| Crystal | Symmetry | Case | Functional | Volume [Å^3/atom] | lab value |
|---|---|---|---|---|---|
| bismuthinite (Bi2S3) | Pnma | - | SCAN+rVV10 | 25 | volume = 25.36 Å³/atom (diffraction) |
| monoclinic Mo3Pt | P2/m | - | HSE | 15 | Mo3Pt (Pm-3n): volume = 15.50 Å³/atom (diffraction) |
| trigonal NbZrC | P3m1 | - | r²SCAN | 15 | - |
| triclinic NaInP2Se3S3 | P1 | - | PET-OMat-S+D3(BJ) (machine-learned potential) | 23 | - |
| trigonal Zr4SSe7 | P3m1 | - | r²SCAN+D3(BJ) | 25 | - |
| monoclinic Tl2ThSnS4 | P2/m | - | r²SCAN | 28 | - |
| rhombohedral Sc4Ir3 | R-3m | - | SevenNet-l3i5 (machine-learned potential) | 19 | - |
| cubic Al3InSe4 | Pm-3m | ε_[110] = +1.6%, uniaxial | TM | 21 | - |
| orthorhombic Ba4SbCl5 | Immm | - | r²SCAN | 38 | - |
| Be2Zn3CdSe3STe2 | P1 | - | PET-MAD-S 1.6+D3(BJ) (machine-learned potential) | 22 | - |
| orthorhombic NbTiMo4 | Cmm2 | - | PET-OMAD-S (machine-learned potential) | 16 | - |
| hexagonal RbCdP | P-6m2 | - | PBEsol+D3(BJ) | 28 | - |
| monoclinic RbBiO2 | C2/c | - | r²SCAN+D3(BJ) | 21 | - |
| hexagonal WN | P63mc | - | r²SCAN | 10 | WN (P-6m2): volume = 10.23 Å³/atom (diffraction) |
| orthorhombic CoSnPb | Ima2 | - | PET-OMat-S (machine-learned potential) | 20 | - |
| cubic InGa3Sb4 | P-43m | - | PET-OMat-S+D3(BJ) (machine-learned potential) | 30 | - |